DFT-HSE06 gives beta-cristobalite SiO2 in I-42d a lattice parameter along the a axis of 5.017 Å, a cell length c of 7.327 Å, a density of 2.164 g cm⁻³ and an average nearest-neighbor distance ⟨d_NN⟩ of 1.610 Å. In experiments on it, a = 5.07, c = 7.17 Å (β-cristobalite). In experiments on SiO2 (hexagonal quartz-like), the density is 2.65 g/cm³. sX-LDA gives Mg2Cd2ZnS5 in P1 a calculated energy gap of 2.6 eV. DFT-r2SCAN predicts that CrNi3S4 in P-43m has a net magnetization of 0.2 μB per atom. r²SCAN+D3(BJ) predicts that C10H18Br2N4S2Sn in P-1 (at a pressure of 0.5 GPa) has a lowest q = 0 optical phonon frequency ν_opt (minus sign if imaginary) of 40.47 1/cm. DD-RSH-CAM gives C3H9Br2IS in C2/c a calculated energy gap of 5.3 eV. DFT-HSE06 gives CdZrF6 in P-31c (-1% biaxial strain in the (0001) plane) a mean atomic volume of 17 Å3/atom. DFT-HSE06 predicts that Pb4SnSe5 in R-3m has a calculated minimum vertical band gap of 0.564 eV. PET-OMat-S (machine-learned potential) predicts that TaSiAs in P3_112 has a mean atomic volume of 16 Å3/atom. As measured, TaSiAs (P4/nmm) has a volume of 16.03 Å³/atom (diffraction). PET-MAD-S 1.6 (machine-learned potential) gives RhLi7 in Fm-3m (+2.25% shear strain between [001] and [110]) a strain-induced change in total energy of 0.346 meV/atom and a shearing stress (τ) of 0.361 GPa. PET-OMat-S (machine-learned potential) predicts that CdZn3Te4 in I-42m has a mean atomic volume of 31 Å3/atom. DFT-PBEsol predicts that Cu8Co in I4/mmm has a mean atomic volume of 11 Å3/atom. rev-vdW-DF2 predicts that MgCu2F12 in P-4m2 (at 0.5 GPa) has a mean atomic volume of 13 Å3/atom. r²SCAN-L predicts that SrCaPt6Al4 in P6/mmm (at the lattice parameters of SrCaPt6Ga4) has a calculated energy gap of 0.0 eV. DFT-r2SCAN gives Li2MgGeTe4 in I-4 a calculated energy gap of 1.4 eV. DFT-r2SCAN gives Mg2ScWO6 in R3 (ordering with R3 symmetry, 12% of pairs unlike) an E_f of -2.7 eV per atom. DFT-PBEsol predicts that FeRh4AuGa2 in P4/mmm ((001)-plane biaxial strain: -3%) has a mean atomic volume of 14 Å3/atom.